DFT-PBEsol gives Br1 O2 Sr1 Tl1 (P2<sub>1</sub>/m) an elastic Debye temperature of 173.7 K.
DFT-HSE06 predicts that the Mg1 N2 Zr1(110) surface (I4<sub>1</sub>/amd) (14.1 Å thick layer) has an electron affinity of 2.56 eV.
rev-vdW-DF2 gives S<sub>N</sub> (next to 4 Hf, 1 Mo and 1 Ti) in Hf2 Mo1 N2 Ti1 (Amm2) (1/8 substitution) a density of states within about 0.4 eV of the Fermi level of 0.606 states/eV per atom.
DFT-PBEsol predicts that the Fe10 Si1(100) surface (C2/m) (9.9 Å thick layer) has a surface energy of 3.22 J/m².
SCAN predicts that neutral Sb<sub>i</sub> in ordered In<sub>0.25</sub>Ga<sub>0.75</sub>As<sub>0.375</sub>Sb<sub>0.625</sub> (Fmm2) (32-atom simulation cell, with respect to the elemental phases) (remark: doubtful: it includes the strain energy of another functional's geometry) has a formation energy of 3.14 eV.
DFT-r2SCAN predicts that the Ag4 Ca1 Zn2(100) surface (I4/mmm) (10.4 Å thick layer) has a surface energy of 1.02 J/m².
PET-OMat-S (machine-learned potential) gives Ba4 N1 O5 Sr2 (C2) (near pair) (remark: doubtful: the cell, or its vacuum, may be too small for this result) an interaction energy of the pair (negative for attraction) of -0.063 eV.
DFT-r2SCAN gives the Co2 Cu5(100) surface (C2/m) (4.1 Å thick layer) a work function of 4.61 eV.
DFT-r2SCAN predicts that the Co1 Cr1 Rh2(100) surface (I4/mmm) (7.4 Å thick layer) has a surface energy of 2.29 J/m².
DFT-HSE06 gives Gd<sub>Ba</sub> in Ba3 O9 W2 (R-3c) (1/6 substitution) (remark: doubtful: it includes the strain energy of another functional's geometry) a substitution energy of 1.51 eV.
DFT (LDA) predicts that the (11-20) surface of KCuTe (P-6m2) (11.0 Å film) has a calculated smallest direct gap of 1.207 eV.
MACE-MPA-0 (machine-learned potential) predicts that Ga3 Hf1 Zn3 (R-3m) has a shear modulus (Hill average) of 47.49 GPa, a Young's modulus (Hill average) of 121.5 GPa, an elastic constant C11 of 170.7 GPa, an elastic constant C12 of 64.06 GPa, an elastic constant C13 of 53.72 GPa and an elastic constant C33 of 145.9 GPa.
PBEsol+DMFT predicts that Mn2 Ni4 Zn3 (C2/m) has a calculated band gap of 0.00 eV.
DFT (LDA) predicts that Ca1 Tl3 (Pm-3m) has a density of states within about 0.2 eV of the Fermi level of 0.578 states/eV per atom and a mean Fermi velocity of 8.605 10⁵ m/s.
DFT-HSE06 predicts that As substituting for S in CoRh2S4 (Fd-3m) (12.5% As) (remark: doubtful: this method may have relaxed the cell to another structure than the given one) has a density of states within about 0.4 eV of the Fermi level of 0.296 states/eV per atom.
MACE-MPA-0 (machine-learned potential) gives MnGa12 (Im-3) a volume of 17.6 Å³ per atom.
r2SCAN+rVV10 gives the Rh1 Ru1 Zr4(110) surface (P4/mmm) (6.9 Å thick layer) a work function of 3.86 eV.
DFT-r2SCAN gives Mo1 Ru2 (C2/m) a calculated band gap of 0.00 eV.
DFT-HSE06 predicts that Au1 Co1 O2 (R-3m) has a calculated band gap of 1.38 eV.
DFT-r2SCAN gives neutral Pt<sub>Rh</sub> in B1 Pt1 Rh2 Sc1 (P4/mmm) (simulation box of 30 atoms) a mean outward shift of the defect site's first shell of neighbours of 0.034 Å and a largest shift of a host atom of 0.039 Å.
DFT-r2SCAN predicts that Cd<sub>Bi</sub> in Bi1 Pd6 Zr1 (P4/mmm) (1/4 substitution) has a lattice constant a of 4.031 Å, a lattice constant c of 8.090 Å, a mean distance from the doped site to its 12 nearest neighbours of 2.866 Å and a change in volume per atom of -1.245 %.
DFT (LDA) predicts that Na<sub>Ca</sub> in Ag1 Ca1 Cu4 (F-43m) (1/4 substitution) (remark: doubtful: it includes the strain energy of another functional's geometry) has a substitution energy of 1.24 eV.
DFT-PBEsol gives the ε1-Cu<sub>3</sub>Ge(001) surface (Pmmn) (4.5 Å thick layer) a surface energy of 1.08 J/m².
DFT-PBEsol gives Ga<sub>Zn</sub> (site 1 of 3) in Cu1 Hf6 Zn5 (C2/m) (1/10 substitution) a substitution energy of -0.65 eV.
DFT-HSE06 predicts that Ge<sub>As</sub> in rock salt InAs (1/16 substitution) has a density of states within about 0.4 eV of the Fermi level of 0.466 states/eV per atom.
DFT-r2SCAN gives neutral Cu<sub>i</sub> in Cu4 Ga1 P10 (R3m) (30-atom simulation cell, with respect to the elemental phases) a formation energy of 0.09 eV.
In experiments on undoped V2O5 (orthorhombic layered (Pmmn)), the optical gap is 2.38 eV (optical reflectance). SCAN+rVV10 gives Re<sub>V</sub> in B-V<sub>2</sub>O<sub>5</sub> (1/8 substitution) a calculated widest gap near the Fermi level of 1.091 eV and a calculated gap between filled and empty levels of 0.059 eV.
PET-OMAD-S+D3(BJ) (machine-learned potential) gives neutral H<sub>i</sub> in ordered InSe<sub>0.5</sub>S<sub>0.5</sub> (Imm2) (32-atom simulation cell, with respect to the elemental phases) a formation energy of 0.78 eV.
mBJ gives Cl4 I2 K2 Te1 (I4/mmm) an onset of strong absorption (10 per μm) of 2.499 eV, a reflectance at 589 nm of 17.74 %, a refractive index at 589 nm of 2.456, an extinction coefficient at 589 nm of 0.000, a refractive index at 193 nm of 0.426 and an extinction coefficient at 193 nm of 0.646.
DFT-r2SCAN gives P substituting for S in Ag2CdSnS4 (I-42m) (1 in 16) a lattice constant a of 5.723 Å, a lattice constant c of 11.98 Å, a mean distance from the doped site to its 4 nearest neighbours of 2.450 Å and a change in volume per atom of -0.251 %.
vdW-DF2 gives LaPd4In2 (I4/mmm) a formation energy of -0.64 eV per atom.
DFT-HSE06 gives Ag<sub>In</sub> in In1 Pt7 (Fm-3m) (1/4 substitution) a density of states within about 0.4 eV of the Fermi level of 0.804 states/eV per atom.